First-principles data

| Crystal | Space group | Functional | Remark | Theoretical band gap [eV] | measured |
|---|---|---|---|---|---|
| Mo₇WCu₁₆O₃₂ | I222 | r2SCANh | - | 2.38 | - |
| HfBa₂O₄ | I4/mmm | PBE0 | - | 5.59 | - |
| Sc₂GeTe₄ | R3̄m | DD-r2SCANH with spin-orbit coupling | - | 1.19 | - |
| Ti₆Sr₂O₁₁N₂ | Cm | HSE06 | - | 3.09 | - |
| ε-iron monosilicide | - | HSE06 | - | 0.00 | band gap = 0.06 eV (cubic, single crystal, electrical resistivity) |
| SnInLiSe₄ | I4̄ | HSE06 | - | 2.30 | - |
| α-silicon nitride | - | HSE06 | - | 6.14 | optical gap = 5.6 eV (powder, diffuse reflectance edge) |
| TlCu2TaS4 | Ama2 | r²SCAN | - | 1.99 | - |
| Zn₂BaO₃ | Immm | an optimally tuned hybrid with spin-orbit coupling | - | 3.74 | - |
| Al35MoN36 | P3m1 | HSE06 | - | 1.84 | - |
| Sn₇Be₁₆MoGe₈As₃₂ | P4̄ | HSEsol | - | 1.13 | - |
| Cu4ScAl3(SO4)8 | C2/m | r2SCANh | - | 3.83 | - |
| byströmite (magnesium antimonate) | - | HSE06 | - | 3.30 | optical gap = 4.3 eV (powder, optical) |
| V₇RuBa₂₄O₄₀ | Imm2 | r²SCAN | - | 0.00 | - |
| Zn₃Dy₅ | P4/mmm | r²SCAN | 4f levels left out | 0.00 | - |
| Ba₃SiS₅ | Pnma | DD-r2SCANH with spin-orbit coupling | - | 4.49 | - |